Formula & Space group & Case & Functional & Remark & Result & expt. \\
\hline
AlInP$_2$ & No. 156 & -0.75% uniaxial strain along [0001] & GGA-PBEsol & - & energy relative to the unstrained cell 0.546 meV/atom; uniaxial stress, positive in tension -1.012 GPa & - \\
Mo3IrAgAl3 & P3m1 & - & GGA-PBEsol & - & shear modulus (Hill average) 57.66 GPa; Young's modulus (Hill average) 154.9 GPa; elastic constant C11 269.2 GPa; elastic constant C12 124.7 GPa; elastic constant C13 101.6 GPa; elastic constant C33 291.0 GPa & - \\
Al$_2$RhRu$_2$Ti & No. 99 & - & r²SCAN & - & density 8.230 g/cm³; mean distance to the nearest neighbour 2.585 Å; lattice constant a 3.023 Å; lattice constant c 8.985 Å; mean distance from the Ti site to its 14 nearest neighbours 2.798 Å & - \\
Li$_5$NBr$_2$ & No. 71 & +3.38% shear strain between [010] and [100] & DFT-LDA & - & lowest optical phonon at the zone centre (negative if imaginary) 82.90 cm⁻¹ & - \\
PdCsO$_6$Br & No. 149 & on the lattice of CsPdO6I & MACE-MPA-0+D3(BJ) (machine-learned potential) & without LO-TO splitting & highest zone-center phonon frequency 565 cm⁻¹ & - \\
Al$_2$CoY & No. 63 & +0.5% uniaxial strain along [100] & HSE & - & density of states within about 0.2 eV of the Fermi level 0.516 states/eV per atom; energy relative to the unstrained cell 0.193 meV/atom; uniaxial stress, positive in tension 0.619 GPa & - \\
tetragonal palladous oxide & - & +3% uniaxial strain along [001] & r²SCAN & - & volume 12.6 Å³ per atom & unstrained PdO (P42/mmc): volume 12.23 Å³/atom (diffraction) \\
Zn$_5$MgS$_5$Se & No. 156 & - & PET-MAD-S 1.6 (machine-learned potential) & without LO-TO splitting & highest zone-center phonon frequency 400 cm⁻¹ & - \\
Pd$_4$TiMg$_3$ & No. 123 & - & HSE & - & volume 16.0 Å³ per atom & - \\
Zn$_2$AgI$_5$ & No. 1 & at 3 GPa & DSH & - & calculated smallest direct gap 3.854 eV & - \\
Na$_8$SeO$_3$ & No. 221 & - & r²SCAN & doubtful: two programs disagree under PBEsol & hole mass (harmonic mean over directions) 1.953 m_e & - \\
ThCs$_2$I$_2$Br$_4$ & No. 12 & - & r²SCAN+D4 & - & static dielectric constant 7.4 & - \\
Li$_4$HF$_3$ & No. 221 & +1.5% shear strain between [110] and [001] & r²SCAN & - & mean distance to the nearest neighbour 1.999 Å; shortest distance from Li to its first shell of neighbours 1.999 Å; longest distance from Li to its first shell of neighbours 1.999 Å & - \\
Hg$_3$MgTe$_4$ & No. 115 & - & PET-OMAD-S+D3(BJ) (machine-learned potential) & - & volume 33.0 Å³ per atom & - \\
InAl3P3As & P3m1 & - & r²SCAN+D3(BJ) & - & formation energy -0.59 eV per atom & - \\
InAuAg$_2$ & No. 123 & - & HSE12s & - & calculated band gap 0.00 eV & - \\
rhombohedral tungsten(IV) sulfide & - & -2.4% uniaxial strain along [1-100], other dimensions held & HSE06+D3 & - & calculated smallest direct gap 2.639 eV; energy relative to the unstrained cell 9.161 meV/atom; uniaxial stress, positive in tension -6.922 GPa & unstrained WS2 (3R, R3m): smallest direct gap 2.06 eV (77 K, A exciton transition energy, exciton binding not added) \\
Co$_5$Ta$_3$ & No. 65 & - & SevenNet-0 (machine-learned potential) & doubtful: it relaxed to a cell whose proportions differ from the given one's by over 8% & bulk modulus 205 GPa & - \\
Fr2MnCdBrCl5 & Cm & - & GGA-PBEsol & - & bulk modulus 15 GPa & - \\
Zr$_5$HfMg$_3$N$_3$ & No. 8 & - & OFR2 & - & density of states within about 0.4 eV of the Fermi level 0.586 states/eV per atom & - \\
Hg$_3$CdSnS$_5$ & No. 160 & - & HSE & - & calculated band gap 0.96 eV & - \\
carborundum & No. 136 & -3% uniaxial strain along [100], other dimensions held & PBE0 & - & calculated band gap 3.69 eV & unstrained SiC (phase not stated): band gap 2.86 eV (298 K, one of two polymorphs) \\
HfBaTe$_3$ & No. 167 & - & MACE-MPA-0 (machine-learned potential) & - & shear modulus (Hill average) 13.71 GPa; Young's modulus (Hill average) 37.41 GPa; elastic constant C11 77.44 GPa; elastic constant C12 43.46 GPa; elastic constant C13 31.61 GPa; elastic constant C33 56.54 GPa & - \\
NiAs-type PtSn & P63/mmc & -1.5% biaxial strain in the (0001) plane & SG4 & - & calculated band gap 0.00 eV & unstrained PtSn (B8_1, P63/mmc): band gap 0 eV (a metal, no gap) \\